| Crystal | Space group | System | measured | Method | Remark | Result |
|---|---|---|---|---|---|---|
| Na2AgF3 | P-3m1 | - | - | PET-MAD-S 1.6+D3(BJ) (machine-learned potential) | - | bulk modulus B 60 GPa |
| AlAsO4 | P21 | - | - | DFT-r2SCAN | - | E − E(C2221 ordering) 192.7 meV/atom |
| CdZn6Se7 | R3m | - | - | DFT-r2SCAN | - | Debye temperature from elastic constants 260.4 K |
| CoPt2Cu | P4/mmm | - | - | EAM (force field) | - | bulk modulus B 214 GPa |
| La2Al4Si4ON | P4/mmm | using the La2Rh4Si4ON cell parameters | - | DFT-PBEsol | - | DOS near E_F (about ±0.4 eV) 0.542 states/eV per atom |
| zirconium germanate | P4/nbm | - | - | DFT-HSE06 | - | unit cell dimension a 5.119 angstrom; c-axis lattice parameter 4.691 angstrom; density 6.157 g/cm³; mean distance to the closest neighbouring atom 1.849 angstrom; minimum first-shell distance around Zr 2.203 angstrom; d_max from Zr to its first coordination shell 2.203 angstrom |
| BaAl2In2O7 | P6_3/m | P = 4.5 GPa | - | DFT-PBEsol | doubtful | directionally averaged hole effective mass (harmonic mean) 2.495 m0 |
| La2CdZnSb2O2 | P-4m2 | - | - | DFT-PBEsol | - | density 7.068 g/cm³; mean distance to the closest neighbouring atom 2.604 angstrom; unit cell dimension a 4.248 angstrom; c-axis lattice parameter 9.518 angstrom; average Sb-site bond length (4 nearest neighbors) 2.807 angstrom |
| Ba2PdAu3Ga4 | P-4m2 | - | - | r2SCAN+SOC | - | ΔE_f -0.67 eV per atom |
| RhCo4 | I4/m | - | - | DFT-PBEsol | - | unit cell dimension a 5.618 angstrom; c-axis lattice parameter 3.548 angstrom; density 10.04 g/cm³; mean distance to the closest neighbouring atom 2.455 angstrom |
| silicon carbide | R-3m | - | SiC (24-layer polytype, R3m): volume 10.37 Å³/atom (diffraction) | DFT-r2SCAN | - | atomic volume 10.9 Å3/atom |
| Ca2ZrS2Se2 | I4/mmm | at 1 GPa | - | DFT (LDA) | - | DOS near E_F (about ±0.2 eV) 0.099 states/eV per atom |
| Sc6SiTe4S | C2/m | - | - | PET-MAD-S 1.6 (machine-learned potential) | - | atomic volume 23.5 Å3/atom |
| hcp iron | P6_3/mmc | - | Fe (Im-3m): density 7897 kg/m³ (293 K) | DFT-r2SCAN | - | unit cell dimension a 2.434 angstrom; c-axis lattice parameter 3.845 angstrom; density 9.405 g/cm³; mean distance to the closest neighbouring atom 2.381 angstrom; minimum first-shell distance around Fe 2.381 angstrom; d_max from Fe to its first coordination shell 2.434 angstrom |
| SrMgAg2Au3 | C2 | using the CaMgAg2Au3 cell parameters | - | DFT-r2SCAN | - | Debye temperature from elastic constants 203.0 K |
| KPN2 | Fd-3m | - | - | mBEEF | doubtful | directionally averaged hole effective mass (harmonic mean) 0.714 m0 |